According to PBEsol, Ca2PbSnO6 (space group Pmm2) (remark: doubtful: it includes the strain energy of another functional's geometry) has a formation energy of -1.92 eV per atom.

According to PBE, Li4CoZnIn2 (space group R3m) (remark: doubtful: it includes the strain energy of another functional's geometry) has a formation energy of -0.11 eV per atom.

At the PET-OMAD-S+D3(BJ) (machine-learned potential) level, W2SSe3 (space group P-6m2) (P-6m2-ordered, unlike-pair fraction 20%) shows a formation energy of -0.68 eV per atom.

At the revPBE level, infinite-layer CaFeO2 (space group P4/mmm) (remark: doubtful: it includes the strain energy of another functional's geometry) shows a formation energy of -1.87 eV per atom.

At the r²SCAN level, MgCo2O3 (space group Cmc21) (remark: doubtful: it includes the strain energy of another functional's geometry) shows a formation energy of -1.64 eV per atom.

According to PBEsol, Pd4Au3Ag2In3 (space group P-3m1) has a formation energy of -0.31 eV per atom.

At the MACE-MPA-0+D3(BJ) (machine-learned potential) level, InGaO3 (space group R32) shows a formation energy of -1.90 eV per atom.

At the PBEsol level, InGa2NAs2 (space group P3m1) shows a formation energy of 0.00 eV per atom.

At the SevenNet-l3i5 (machine-learned potential) level, MoCr2Ge6 (space group C222) shows a formation energy of -0.01 eV per atom.

According to r²SCAN, B4Al2N5P (space group P3m1) has a formation energy of -0.81 eV per atom.

At the r²SCAN level, CSi3 (space group C2) shows a formation energy of 0.43 eV per atom.

According to rSCAN, VPtS4 (space group P2/m) (remark: doubtful: it includes the strain energy of another functional's geometry) has a formation energy of -0.63 eV per atom.

At the WC level, SrFeO2 (space group P4/mmm) (ferromagnetic order) (remark: doubtful) shows a formation energy of -2.12 eV per atom.

At the MACE-MPA-0 (machine-learned potential) level, rhenium ditelluride (space group P-3m1) (remark: doubtful: it includes the strain energy of another functional's geometry) shows a formation energy of 0.28 eV per atom.

According to PET-OMat-S (machine-learned potential), Bi3Ge (space group Cm) has a formation energy of 0.15 eV per atom.

At the vdW-DF-C09 level, ScSbSeTe2 (space group R3m) shows a formation energy of -0.82 eV per atom.

According to PBEsol, Ba3ZrHf2O9 (space group P-3m1) (remark: doubtful: it includes the strain energy of another functional's geometry) has a formation energy of -3.45 eV per atom.

According to PBEsol, beta-silicon nitride (starting from the P63 structure) has a formation energy of -1.26 eV per atom. Experiment gives Si3N4 (P63/m) a formation enthalpy of -828 kJ/mol (powder, 298.15 K, fluorine combustion calorimetry).

According to SCAN, CaPbSn2O6 (space group P4/mmm) (remark: doubtful: it includes the strain energy of another functional's geometry) has a formation energy of -1.99 eV per atom.

At the SevenNet-l3i5 (machine-learned potential) level, Al3GaO6 (space group R3) shows a formation energy of -2.71 eV per atom.

At the PBEsol level, MgHg4Se5 (space group I-4m2) shows a formation energy of -0.40 eV per atom.

At the PBEsol level, RuPtInSb (space group Cm) (remark: doubtful: it includes the strain energy of another functional's geometry) shows a formation energy of -0.13 eV per atom.

According to SevenNet-0 (machine-learned potential), B2 IrAl has a formation energy of -0.95 eV per atom. Experiment gives IrAl (Pm-3m) a formation enthalpy of -185.5 kJ/mol, or -0.9613 eV/atom (powder, direct synthesis calorimetry).

At the LAK level, Fe2CoNi (space group R-3m) (remark: doubtful: it includes the strain energy of another functional's geometry) shows a formation energy of 0.10 eV per atom.

At the PBEsol level, InGa2AlO6 (space group Cm) shows a formation energy of -2.04 eV per atom.

At the PBEsol level, MnPt2Co (space group P3m1) (remark: not the ground state) shows a formation energy of 0.05 eV per atom.

At the SevenNet-l3i5 (machine-learned potential) level, potassium tetrafluorocuprate(II) (space group C2/m) shows a formation energy of -2.28 eV per atom.

According to PET-OMat-S (machine-learned potential), InScN2 (space group P3m1) has a formation energy of -0.83 eV per atom.

According to RPBE, AgLiTaNbO6 (space group R3) (remark: doubtful: it includes the strain energy of another functional's geometry) has a formation energy of -2.11 eV per atom.

At the r²SCAN level, BaGa2ZrO6 (space group P4/mmm) shows a formation energy of -2.46 eV per atom.

According to PBEsol, Cd3Y2Al3 (space group P-6m2) has a formation energy of 0.06 eV per atom.

At the PBE level, SrCaMn2O5 (space group Pmmm) (remark: doubtful: it includes the strain energy of another functional's geometry) shows a formation energy of -2.15 eV per atom.